Calculated properties

In the lab, BaSiN2 (Cmce) shows a volume of 15.09 Å³/atom (150 K, diffraction). At the MACE-MPA-0 (machine-learned potential) level, BaSiN2 (I-42d) shows a volume of 14.6 Å³ per atom. At the HSE06 level, NbWCo9Cu (R3m) (remark: doubtful: the cell isn't fully relaxed) shows a volume of 12.5 Å³ per atom. Experimentally, unstrained CV2 (Pbcn) has a volume of 10.99 Å³/atom (diffraction). At the r2SCAN level, α-CV2 (-1% uniaxial strain along [100]) shows a volume of 10.8 Å³ per atom. According to HSE06, MnFe2Ni2Ir7 (Cmm2) (remark: doubtful) has a volume of 13.6 Å³ per atom.